Formula	Space group	System	Method	Remark	Result	measured
HfSn2C3	P3m1	-	WC	-	V/N 16 Å3/atom	-
InSiO₃	P3̄1m, no. 162	-	MACE-MPA-0 (machine-learned potential)	-	Voigt–Reuss–Hill shear modulus 53.23 GPa; Hill-averaged Young's modulus 135.9 GPa; single-crystal elastic constant C11 196.0 GPa; single-crystal elastic constant C12 73.62 GPa; single-crystal elastic constant C13 56.36 GPa; single-crystal elastic constant C33 156.6 GPa	-
ZrMnCoSi	F-43m	-	r2SCAN	-	cell length a 5.923 Å; crystal density 7.456 g cm⁻³; average nearest-neighbor distance 2.564 Å; average distance from Si to its 8 nearest neighbors 2.565 Å	-
MgCdZn2Se4	Amm2	-	r2SCAN	-	crystal density 4.830 g cm⁻³; average nearest-neighbor distance 2.503 Å; cell length a 4.123 Å; length of lattice vector b 8.237 Å; c lattice constant 11.81 Å; mean Se-site bond distance (CN = 4) 2.537 Å	-
CO₂	P4₂/mnm, no. 136	external pressure of 4 GPa	PBEsol+D3	without LO-TO splitting	maximum zone-center phonon frequency (no LO-TO splitting) 2369 cm-1	CO2 (alpha-CO2 (cubic), Pa-3): highest zone-centre phonon = 2344 cm⁻¹ (film, 65 K, infrared transmission spectroscopy)
MgHgZn2S4	R3m	-1.2% biaxial strain in the (0001) plane	HSE06	-	frequency of the lowest Γ-point optical mode (negative values denote imaginary frequencies) 33.79 cm-1	-
Cs2SrCdBi2	P-4m2	-	PBEsol	-	Voigt–Reuss–Hill shear modulus 8.49 GPa; Hill-averaged Young's modulus 21.83 GPa; single-crystal elastic constant C11 32.97 GPa; single-crystal elastic constant C12 10.81 GPa; single-crystal elastic constant C13 10.52 GPa	-
In₂Al₃GaP₆	P1, no. 1	-	r2SCAN	-	formation enthalpy -0.6 eV per atom	-